| Formula | Symmetry | Case | Theory | Remark | Result | lab value |
|---|---|---|---|---|---|---|
| Pb2ZrTiO6 | P4/mmm | - | DFT-PBE | - | E$_f$ -2.35 eV per atom | - |
| In$_3$GaTe$_2$Se$_2$ | P3m1 | -3% uniaxial strain along [1-100] | PBE+D3(BJ) | - | atomic volume 30.5 Å³/atom | - |
| LaFeAl$_2$O$_6$ | I$\bar{4}$2m | - | DFT-PBEsol | not the ground state | minimum optical phonon frequency ω$_{min}$ at the Γ point (imaginary modes negative) -225.8 cm⁻¹ | - |
| TiHfSi$_4$ | F222 | - | PET-MAD-S 1.6 (machine-learned potential) | - | E$_f$ -0.48 eV per atom | - |
| GeSi$_4$C$_5$ | I$\bar{4}$m2 | +2.4% biaxial strain in the (001) plane | DFT-PBE | - | theoretical E$_{gap}$ 1.21 eV | - |
| InB$_2$N$_3$ | C2/m | - | DFT-HSE06 | doubtful: the cells may differ in a second way, such as a distortion that only some of them made, so their differences needn't come from the stated change | theoretical lowest direct bandgap 1.449 eV | - |
| PbGe$_4$STe$_4$ | R3m | - | DFT (LDA) | - | reciprocal of the direction-averaged inverse hole effective mass 0.341 m₀ | - |
| Ba2HfNbO6 | P4/mmm | - | DFT-PBEsol | - | E$_f$ -3.17 eV per atom | - |
| hexagonal CsMgCl$_3$ | P6$_3$/mmc | +0.5% biaxial strain in the (0001) plane | DFT-PBE | - | theoretical E$_{gap}$ 5.08 eV | unstrained CsMgCl3 (P63/mmc): band gap 8.5 eV |
| β-ErH2 | Fm-3m | - | WC | doubtful: the run may have ended in a false, metastable or unconverged electronic or spin state | magnetic moment per atom 0.82 Bohr magnetons per atom | - |
| Si | Ia-3 | -1% biaxial strain in the (001) plane | DFT (LDA) | - | theoretical E$_{gap}$ 0.00 eV | unstrained Si (BC8, Ia-3): band gap 0.03 eV (direct) |
| SiO$_2$ | Ima2 | +1.5% biaxial strain in the (001) plane | PBE+D3 | doubtful | reciprocal of the direction-averaged inverse hole effective mass 4.308 m₀ | - |
| Ta$_2$NbW$_2$C$_5$ | C2/m | +1.5% uniaxial strain along [001] | DFT-PBEsol | - | atomic volume 10.7 Å³/atom | - |
| BaAl4 | I4/mmm | - | SCAN | - | theoretical E$_{gap}$ 0.00 eV | - |
| WMo2ReSe8 | - | sheet | GFN1-xTB (tight binding) | - | electronic density of states near the Fermi level (within about 0.2 eV) 0.364 states/eV per atom | - |
| η2-AlCu | C2/m | +3% biaxial strain in the (001) plane, other dimensions held | DFT-r2SCAN | - | ⟨d$_{NN}$⟩ 2.486 angstrom; shortest Al–neighbor distance in the first coordination shell 2.428 angstrom; d$_{max}$ from Al to its first coordination shell 3.112 angstrom | - |
| BaCd2S3 | Cmmm | - | DFT-PBEsol | - | E$_f$ -0.91 eV per atom | - |
| MnFeNi$_6$ | P4/mmm | +1% uniaxial strain along [001] | DFT (LDA) | - | a-axis length 4.874 angstrom; c lattice constant 3.490 angstrom; theoretical density 9.273 g/cm^3; ⟨d$_{NN}$⟩ 2.429 angstrom; shortest Ni–neighbor distance in the first coordination shell 2.420 angstrom; d$_{max}$ from Ni to its first coordination shell 2.461 angstrom | - |
| MoPtS4 | P-6m2 | - | DFT-PBEsol | doubtful: it includes the strain energy of another functional's geometry | E$_f$ -0.43 eV per atom | - |
| TaSiC$_2$ | P3m1 | P3m1 order with 25% unlike pairs | RPBE | - | electronic density of states near the Fermi level (within about 0.4 eV) 0.308 states/eV per atom | - |
| GaBP$_2$ | P3m1 | - | SevenNet-0 (machine-learned potential) | - | modulus of rigidity (Hill average) 41.91 GPa; Young's modulus E in the Hill approximation 111.0 GPa; second-order elastic constant C$_{11}$ 148.0 GPa; second-order elastic constant C$_{12}$ 75.15 GPa; second-order elastic constant C$_{13}$ 72.35 GPa; second-order elastic constant C$_{33}$ 225.7 GPa | - |
| delta′-NbN | P6$_3$/mmc | +2% uniaxial strain along [0001] | MACE-MPA-0 (machine-learned potential) | without LO-TO splitting | highest optical phonon frequency at Γ 587 cm⁻¹ | - |
| W$_2$MoS$_4$Se$_2$ | - | two-dimensional (2D) nanosheet | DFT-PBEsol | - | theoretical lowest direct bandgap 1.756 eV | - |
| ScInZr$_2$N$_4$ | Cmmm | - | DFT-PBEsol | - | a-axis length 6.413 angstrom; b lattice parameter 9.187 angstrom; c lattice constant 3.222 angstrom; theoretical density 6.967 g/cm^3; ⟨d$_{NN}$⟩ 2.263 angstrom | - |
| Ti$_2$RuIrO$_8$ | Cmm2 | -2% uniaxial strain along [010] | DFT (LDA) | - | magnetic moment per atom 0.00 Bohr magnetons per atom | - |
| Sc$_2$TaNbSe$_6$ | R3 | +3% biaxial strain in the (0001) plane | DFT-PBEsol | - | electronic density of states near the Fermi level (within about 0.2 eV) 0.579 states/eV per atom | - |
| rock-salt ZrN | Fm$\bar{3}$m | +2.4% biaxial strain in the (001) plane, other dimensions held | PET-OMAD-S (machine-learned potential) | without LO-TO splitting | highest optical phonon frequency at Γ 491 cm⁻¹ | - |
| 1T-TiSe$_2$ | - | at 6 GPa | r2SCAN+D3(BJ) | - | atomic volume 19.4 Å³/atom | TiSe2 (P-3m1) at ambient pressure: volume 21.60 Å³/atom (diffraction) |
| La$_2$RuBiO$_6$ | Fm$\bar{3}$m | - | AM05 | - | electronic density of states near the Fermi level (within about 0.2 eV) 0.403 states/eV per atom; degree of spin polarisation around E$_F$ -56.69 %; maximum atom-resolved spin moment 0.509 μB | - |
| ZnPt$_3$ | P4/mmm | on the lattice of FePt3 | DFT-PBEsol | - | theoretical E$_{gap}$ 0.00 eV | - |
| V$_4$CP$_2$ | P$\bar{6}$2m | -4.5% uniaxial strain along [11-20] | PET-OMAD-S (machine-learned potential) | - | strain energy 21.25 meV/atom; tension-positive uniaxial stress -13.61 GPa | - |
| NaYGe2O6 | P4/mmm | at 16 GPa | DFT-PBEsol | - | atomic volume 9.8 Å³/atom | - |